{"compound": "Ca2 Hg1 Sn1", "space_group": "#225", "system": "(110) surface, 13.3 Å film", "method": "r²SCAN", "surface energy γ [J m-2]": 0.68}
{"compound": "Ta1 Ti1", "space_group": "#129", "system": "(001) surface, 12.9 Å film", "method": "EAM (force field)", "surface energy γ [J m-2]": 1.25}
{"compound": "V3 W5", "space_group": "#123", "method": "HISS", "DOS within ~0.2 eV of EF [states/eV per atom]": 0.484}
{"compound": "C1 Cl2 Eu2 N2", "space_group": "#12", "system": "(100) surface, 4.7 Å film", "method": "HSE06", "computed E_gap [eV]": 2.54}
{"compound": "ordered Hf0.75Ti0.25P", "space_group": "#156", "system": "(11-20) surface, 9.0 Å film", "method": "HSE06", "DOS within ~0.2 eV of EF [states/eV per atom]": 0.386}
{"compound": "Mo7 Ti1", "space_group": "#123", "method": "r²SCAN", "a-axis lattice constant [Å]": 4.451, "lattice constant c [Å]": 6.296}
{"compound": "Ga1 Hf1 Rh2", "space_group": "#123", "system": "neutral N_i, 32-atom cell", "method": "r²SCAN", "maximum host-atom displacement [Å]": 0.364}
{"compound": "Bi1 O1 S1", "space_group": "#139", "system": "neutral V_Bi, 30-atom cell", "method": "r²SCAN", "mean outward displacement of first-shell atoms from the defect site [Å]": 0.232, "maximum host-atom displacement [Å]": 0.246}
{"compound": "hexagonal InGaO3", "system": "Mo_Ga, 1 in 6", "method": "r²SCAN", "a-axis lattice constant [Å]": 3.349, "lattice constant c [Å]": 12.12, "average bond length at the dopant site (5 nearest neighbors) [Å]": 2.036, "ΔV/V (per-atom volumes) [%]": 2.348}
{"compound": "Al1 Mn2 Si1", "space_group": "#123", "method": "r2SCAN+rVV10", "DOS within ~0.2 eV of EF [states/eV per atom]": 0.708, "average Fermi velocity [10⁵ m/s]": 3.021, "spin polarization near the Fermi level [%]": -82.16, "maximum site-projected spin moment [μ_B]": 1.425}
{"compound": "Ru1 Sn2", "space_group": "#140", "system": "Fe_Sn, 1 in 16", "method": "HSE06", "DOS within ~0.4 eV of EF [states/eV per atom]": 0.441, "spin polarization near the Fermi level [%]": 0.48, "net spin magnetisation per cell [μ_B]": 3.668, "maximum site-projected spin moment [μ_B]": 3.501}
{"compound": "Ti1 W7", "space_group": "#229", "system": "neutral V_W (next to 2 Ti and 6 W), 32-atom cell, W-rich", "method": "HSE06", "remark": "doubtful: it includes the strain energy of another functional's geometry", "defect formation enthalpy ΔHf [eV]": 4.44}
{"compound": "Br1 Cl3 Sb1", "space_group": "#1", "system": "neutral V_Cl (site 4 of 6), 30-atom cell", "method": "r2SCAN+D3(BJ)", "mean outward displacement of first-shell atoms from the defect site [Å]": 0.918, "maximum host-atom displacement [Å]": 0.980}
{"compound": "La2 Pd1 Pt1 Y3", "space_group": "#2", "method": "PBEsol", "DOS within ~0.4 eV of EF [states/eV per atom]": 1.143, "mixing enthalpy with respect to C2/m La2Y3Pt2 and C2/m La2Y3Pd2 [meV atom⁻¹]": -0.654}
{"compound": "Be1 Cl3 Rb1", "space_group": "#36", "system": "neutral F_i, 30-atom cell, from the pure elements", "method": "LDA", "remark": "doubtful: it includes the strain energy of another functional's geometry", "defect formation enthalpy ΔHf [eV]": -1.57}
{"compound": "HfZr12Al3", "space_group": "P4/mmm", "system": "neutral Hf-on-Al antisite (site 1 of 2), 32-atom cell", "method": "r2SCAN+D3(BJ)-ATM", "DOS within ~0.4 eV of EF [states/eV per atom]": 1.037}
{"compound": "Sr2Pt4NiSi3", "space_group": "P-4m2", "method": "OFR2", "DOS within ~0.4 eV of EF [states/eV per atom]": 0.673}
{"compound": "Cu1 Ni2", "space_group": "#15", "system": "(001) surface, 10.1 Å film", "method": "r²SCAN", "net magnetic moment μ [μ_B/atom]": 0.43}
{"compound": "Ga1 Si2 Ta5", "space_group": "#140", "method": "r²SCAN", "a-axis lattice constant [Å]": 6.574, "lattice constant c [Å]": 11.90}
{"compound": "Nb4 Ti4 Zn1", "space_group": "#139", "system": "(100) surface, 9.4 Å film", "method": "BEEF-vdW", "E_vac − EF [eV]": 3.72}
{"compound": "Co1 O3 Rb2", "space_group": "#64", "system": "(110) surface, 7.8 Å film", "method": "PBEsol", "remark": "not the ground state", "maximum site-projected spin moment [μ_B]": 2.323}
{"compound": "Ir5 Ru1", "space_group": "#123", "system": "(110) surface, 3.8 Å film", "method": "PBEsol", "computed E_gap [eV]": 0.00}
{"compound": "PdSnTe4", "space_group": "P2/m", "system": "neutral Te vacancy (6-fold site), 24-atom cell, from the pure elements", "method": "PET-OMAD-S (machine-learned potential)", "defect formation enthalpy ΔHf [eV]": 0.93}
{"compound": "ordered ZnGeSb1.5As0.5", "space_group": "#5", "method": "PBEsol", "bulk modulus B0 [GPa]": 55}
{"compound": "SiSnBi", "space_group": "Cm", "method": "MS-B86bl", "remark": "doubtful", "DOS within ~0.4 eV of EF [states/eV per atom]": 0.483}
{"compound": "M-YTaO4", "space_group": "C2/c", "system": "Mo substituting for Ta, 25% Mo", "method": "AM05", "computed largest energy gap near the Fermi level [eV]": 2.664, "computed electronic gap between occupied and empty levels [eV]": 0.105, "experimental value": "undoped YTaO4 (C2/c): band gap = 5.0 eV (transmittance)"}
{"compound": "palladium (Pd)", "space_group": "#225", "system": "(111) surface, 17.9 Å film", "method": "LDA", "E_vac − EF [eV]": 5.65, "experimental value": "work function = 5.67 eV ((111) face, from a review of measurements)"}
{"compound": "Ag1 Y5", "space_group": "#123", "system": "(110) surface, 10.0 Å film", "method": "HSEsol", "E_vac − EF [eV]": 2.83}
{"compound": "SrMgSi4", "space_group": "P6/mmm", "method": "vdW-DF2", "E_form [eV/atom]": 0.11}
{"compound": "MnZnTi2O6", "space_group": "R3", "system": "Cd substituting for Zn, 1 in 4", "method": "r²SCAN", "substitution energy [eV]": 0.75}
{"compound": "TiMo2NbS8", "space_group": "Imm2", "system": "neutral S vacancy (site 3 of 4), 24-atom cell", "method": "HSE06+D3(BJ)", "DOS within ~0.4 eV of EF [states/eV per atom]": 0.121, "spin polarization near the Fermi level [%]": 26.34, "net spin magnetisation per cell [μ_B]": 2.116, "maximum site-projected spin moment [μ_B]": 0.429}
{"compound": "Br1 H1 S1 Sr1", "space_group": "#186", "system": "(11-20) surface, 4.7 Å film", "method": "r²SCAN", "surface energy γ [J m-2]": 0.30}